crystal; symmetry; system; theory; remark; result; observed
Al2GaP2As; P3m1; -; HSE06@PBE; -; calculated E_gap 1.87 eV; -
MgP2TiTe6; C2; -; HSE06+D3(BJ)-ATM; not the ground state; highest spin moment of any atom 1.281 Bohr magnetons; -
Sr2ZnBi2; Ibam; +2.4% uniaxial strain along [001]; DFT (PBE); -; "strain-induced change in total energy 2.551 meV atom⁻¹; applied uniaxial stress (σ > 0 for tension) 0.994 GPa"; -
hcp technetium; -; at 20 GPa; DFT (PBE); -; calculated E_gap 0.00 eV; Tc (hcp, P63/mmc) at ambient pressure: band gap 0 eV (a metal, no gap)
Zr5HfN6; Pmmm; -; DFT (r2SCAN); -; density of states N(E) averaged over approximately E_F ± 0.4 eV 0.300 states/eV per atom; -
W3MoS4Se4; P3m1; -3% biaxial strain in the (0001) plane, other dimensions held; GFN1-xTB (tight binding); -; calculated lowest direct band-gap energy E_dir 1.415 eV; -
NbWV2O8; Cmm2; no spin; DFT (PBEsol); -; "lattice parameter along the a axis 6.659 angstrom; b-axis lattice constant 6.685 angstrom; cell length c 5.646 angstrom; theoretical density 6.694 g/cm3; mean distance to the closest neighbouring atom 1.938 angstrom"; -
cobaltous iodide; P-3m1; -; rev-vdW-DF2; -; "lattice parameter along the a axis 3.848 angstrom; cell length c 6.243 angstrom; theoretical density 6.486 g/cm3; mean distance to the closest neighbouring atom 2.652 angstrom; minimum first-shell distance around Co 2.652 angstrom; distance from Co to its farthest first-shell neighbor 2.652 angstrom"; a = 3.96 Å, density 5.584 g/cm³ (alpha, 298 K)
IrCo3; Pm-3m; -; PW91; -; "density of states N(E) averaged over approximately E_F ± 0.2 eV 1.561 states/eV per atom; spin polarisation near the Fermi level -9.90 %; highest spin moment of any atom 1.286 Bohr magnetons"; -
Rb2AgSbCl6; Fm-3m; -; DFT (PBEsol); -; "theoretical density 3.514 g/cm3; mean distance to the closest neighbouring atom 2.842 angstrom; lattice parameter along the a axis 10.51 angstrom; average of the 12 shortest interatomic distances from the Rb site 3.714 angstrom"; -
Ni3Pd; Fm-3m; at 4 GPa; DFT (PBE); -; frequency of the lowest Γ-point optical mode (negative values denote imaginary frequencies) 174.5 cm⁻¹; -
NaZnO4; P2/m; +0.75% uniaxial strain along [010]; PET-OMat-S (machine-learned potential); -; average volume per atom 11.4 Å³ per atom; -
Ti2SnSiO8; Pmmm; -; DFT (r2SCAN); -; harmonic average of the effective mass of holes over crystal directions 1.905 mₑ; -
ordered In0.5Al0.5As; Pmn2_1; -; revTPSS; -; calculated lowest direct band-gap energy E_dir 0.825 eV; -
B1 indium mononitride; -; -; PET-MAD-S 1.6 (machine-learned potential); without LO-TO splitting; highest optical phonon frequency at Γ 285 cm⁻¹; InN (F-43m): highest zone-centre phonon 457 cm⁻¹ (film, Raman scattering)
CuAlI4; -; two-dimensional crystal; PW91; -; CBM depth below vacuum 4.28 eV; -
ScAlO3; R32; +1.5% uniaxial strain along [0001], other dimensions held; DFT (PBEsol); -; "strain-induced change in total energy 2.073 meV atom⁻¹; applied uniaxial stress (σ > 0 for tension) 4.712 GPa"; -
CsTlCl3; Fm-3m; -; DFT (PBE); -; average volume per atom 36.5 Å³ per atom; -
YSc2In2N5; Immm; -; DFT (r2SCAN); -; average volume per atom 12.6 Å³ per atom; -
Hf3Ru3As2P; P-6; +1.5% biaxial strain in the (11-20) plane; DFT (PBE); -; calculated E_gap 0.00 eV; -
dimagnesium plumbide; Fm-3m; -0.75% biaxial strain in the (001) plane; EAM (force field); -; "strain-induced change in total energy -0.125 meV atom⁻¹; mean in-plane stress (negative in compression) 0.093 GPa"; -
PtSTe; -; sheet; DFT (PBEsol); -; "mean distance to the closest neighbouring atom 2.513 angstrom; average of the 6 shortest interatomic distances from the Pt site 2.565 angstrom"; -
W8SiCN6; Fmm2; -; WC; -; calculated E_gap 0.00 eV; -
Li3Ti4Cr2O13; C2/m; -; PBE+U; -; highest spin moment of any atom 2.640 Bohr magnetons; -
GeSiO4; Cmmm; -1% uniaxial strain along [100]; MACE-MPA-0+D3(BJ) (machine-learned potential); -; "strain-induced change in total energy 1.338 meV atom⁻¹; applied uniaxial stress (σ > 0 for tension) -4.936 GPa"; -
cubic perovskite potassium trifluoromagnesate; -; -1.5% uniaxial strain along [110]; DFT (PBEsol); -; static dielectric constant ε_0 6.6; unstrained KMgF3 (Pm-3m): static permittivity 5.39 (single crystal, infrared reflectivity at room temperature)
TiMnGa2; Cmmm; +1.5% biaxial strain in the (001) plane; DFT-LDA; -; "density of states N(E) averaged over approximately E_F ± 0.2 eV 0.720 states/eV per atom; spin polarisation near the Fermi level 8.14 %; highest spin moment of any atom 2.311 Bohr magnetons"; -
Ta2VMn; P2/m; -; MACE-MPA-0 (machine-learned potential); -; bulk modulus K 220 GPa; -
Zn2SSe; R-3m; -; DFT (PBEsol); -; "density of states N(E) averaged over approximately E_F ± 0.2 eV 0.227 states/eV per atom; Fermi-surface average of v_F 4.092 10⁵ m/s"; -
ordered Zr0.5Ti0.5O2; P2_1/m; at 6 GPa; DFT (r2SCAN); doubtful: the cell's symmetry or starting geometry may have kept it from a lower structure; average volume per atom 10.6 Å³ per atom; -
AgCu2Ge; F-43m; at 6 GPa; DFT-LDA; -; calculated E_gap 0.00 eV; -
Ti3Al5; Pmmm; +1% uniaxial strain along [100]; SevenNet-l3i5 (machine-learned potential); -; average volume per atom 16.1 Å³ per atom; -